Calculated properties

[hybrid DFT (HSE06)] ZnMoO4 in P21/c: calculated widest gap near the Fermi level = 5.964 eV, calculated gap between filled and empty levels = 5.964 eV [experiment: ZnMoO4 (P2/c): band gap 3.17 eV (powder, diffuse reflectance)]
[hybrid DFT (HSE06)] InGa₂B₂P₅ in No. 160: calculated widest gap near the Fermi level = 0.771 eV, calculated gap between filled and empty levels = 0.771 eV
[hybrid DFT (HSE06)] YTl₂InBr₆ in No. 146: calculated widest gap near the Fermi level = 3.727 eV, calculated gap between filled and empty levels = 3.727 eV
[PBEsol+D3] InGa3S4 in R3m, neutral In-on-S antisite (site 2 of 4), 32-atom cell (remark: doubtful: the moment doesn't fit the electron count, so bands are partly filled on this k-mesh): calculated widest gap near the Fermi level = 0.229 eV, calculated gap between filled and empty levels = 0.000 eV
[DSH] FeGa3 in P42/mnm: calculated widest gap near the Fermi level = 0.652 eV, calculated gap between filled and empty levels = 0.652 eV
[hybrid DFT (HSE06)] Pb₃Sn₃S₄Se₂ in No. 156, neutral lead vacancy defect (site 1 of 3), supercell of 36 atoms (remark: doubtful: the cells may differ in a second way, such as a distortion that only some of them made, so their differences needn't come from the stated change): calculated widest gap near the Fermi level = 0.498 eV
[B3LYP] stannite silver zinc tin sulfide: calculated widest gap near the Fermi level = 1.569 eV, calculated gap between filled and empty levels = 1.569 eV
[HSEsol] CuAu-ordered copper indium sulfide, ruthenium at the indium position, 1 of 8 replaced: calculated widest gap near the Fermi level = 0.715 eV, calculated gap between filled and empty levels = 0.715 eV, net spin moment of the cell = 1 μB, largest spin moment on one atom = 0.599 μB [experiment: undoped CuInS2 (phase not stated): band gap 1.55 eV (77 K)]
[DD-RSH-CAM] CaTlTeI in No. 160, neutral calcium vacancy defect, supercell of 28 atoms: calculated widest gap near the Fermi level = 2.275 eV
[hybrid DFT (HSE06)] Li₂Ag₂TiS₄ in No. 121, zirconium at the titanium position, 1 of 4 replaced: calculated widest gap near the Fermi level = 2.529 eV, calculated gap between filled and empty levels = 2.529 eV
[hybrid DFT (HSE06)] α-silicon nitride in No. 159, selenium at the silicon position (site 1 of 2), 1 of 12 replaced: calculated widest gap near the Fermi level = 3.650 eV, calculated gap between filled and empty levels = 3.650 eV [experiment: undoped Si3N4 (P31c): optical gap 5.6 eV (powder, diffuse reflectance edge)]
[HSE03] titanium dioxide-II: calculated widest gap near the Fermi level = 3.978 eV, calculated gap between filled and empty levels = 3.978 eV [experiment: TiO2 (Pbcn): band gap 3.18 eV (powder, nanostructure, valence-loss EELS and UV-VIS diffuse reflectance)]
[hybrid DFT (HSE06)] SrH₄N₂ in No. 70, scandium at the strontium position, 1 of 4 replaced: calculated widest gap near the Fermi level = 3.437 eV, calculated gap between filled and empty levels = 0.000 eV
[hybrid DFT (HSE06)] breyite (calcium metasilicate), copper at the calcium position (site 3 of 3), 1 of 6 replaced (remark: doubtful): calculated widest gap near the Fermi level = 3.888 eV
[r2SCAN+D4] BaCu₃O₄ in No. 65: calculated widest gap near the Fermi level = 0.481 eV, calculated gap between filled and empty levels = 0.481 eV
[MS2] AgInSeO₅ in No. 15, neutral indium vacancy defect, supercell of 32 atoms: calculated widest gap near the Fermi level = 0.541 eV, calculated gap between filled and empty levels = 0.000 eV